| Formula | Symmetry | Case | Method | Remark | Work function Φ [eV] | experiment |
|---|---|---|---|---|---|---|
| MnP-type CrP(1 0 0) surface | - | 10.7 Å thick | DFT (LDA) | doubtful | 5.08 | - |
| CdSiSeTe2 | R3m | 2D form, layer count 2 | rev-vdW-DF2 | doubtful | 4.85 | - |
| TaMo4 | I4/m | (110) surface, 14.9 Å film | AM05 | - | 3.78 | - |
| BaCd2Sb2 | - | (10-11) film, about 7 Å thick (on the ordered crystal's own axes), with Eu for the outermost Ba | DFT-PBEsol | - | 3.81 | - |
| FeSe | P4/nmm | 2D form, layer count 4 | rev-vdW-DF2 | doubtful | 4.58 | FeSe (P4/nmm): work function 5.05 eV (on the (001) face, by laser photoemission, on a cleaved crystal) |
| MnP-type ZrTe(0 1 0) surface | - | 7.6 Å thick | DFT-PBE | - | 3.80 | - |
| Au(1 1 0) surface | Fm-3m | 17.3 Å thick | PBEsol+D3(BJ) | - | 5.12 | work function 5.2 eV (fcc, single crystal, (110) face) |
| Rh3W(0001) surface | P63/mmc | 10.8 Å thick | DFT (r2SCAN) | - | 5.23 | - |
| NbTaTiC3(11-20) surface | P3m1 | 6.2 Å thick | DFT (LDA) | - | 4.36 | - |
| C40 CrSi2(0001) surface | - | 6.4 Å thick | DFT-PBE | doubtful | 4.27 | CrSi2 (C40, P6222): work function 3.9 eV |
| MoSeTe | Pm | 2D form, 1-layer-thick film | PBE+D3(BJ) | - | 4.58 | - |
| Ti8CN3(1 0 0) surface | Cmmm | 3.5 Å thick | DFT (r2SCAN) | - | 3.64 | - |
| InAg3(11-20) surface | P-6m2 | 6.1 Å thick | DFT-PBE | - | 4.14 | - |
| Mg2Si | - | film, in (110) orientation,, t ≈ 11 Å, outermost Mg atoms replaced with Ca | DFT-PBE | - | 2.71 | - |
| TaRu2Al | P4/mmm | (110) surface, 8.7 Å film | DFT (r2SCAN) | - | 4.70 | - |
| NbTaC2(11-20) surface | P-6m2 | 7.6 Å thick | DFT (r2SCAN) | - | 3.80 | - |
| TaWN2 | P-6m2 | (11-20) surface, 5.8 Å film | DFT-PBE | - | 4.48 | - |
| ZnZr2 | - | film, in (100) orientation,, t ≈ 8 Å, outermost Zn atoms replaced with Cd | DFT-PBE | - | 3.44 | - |
| CoMnSeTe(11-20) surface | P3m1 | 8.0 Å thick | DFT-PBE | doubtful | 4.68 | - |
| Heusler TiRu2Al | Fm-3m | (110) surface, 4.3 Å film | DFT-PBEsol | - | 4.70 | - |
| Co2CaP2(1 0 0) surface | I4/mmm | 3.9 Å thick | DFT-PBE | - | 4.51 | - |
| anti-CdI2-type Ti2O(10-10) surface | - | 12.9 Å thick | DFT (LDA) | - | 3.43 | - |
| FeN | - | film, in (110) orientation,, ≈9-Å-thick layer | DFT (LDA) | - | 5.33 | - |
| Ag | - | (0001) film, about 12 Å thick | DFT-PBE | - | 4.51 | - |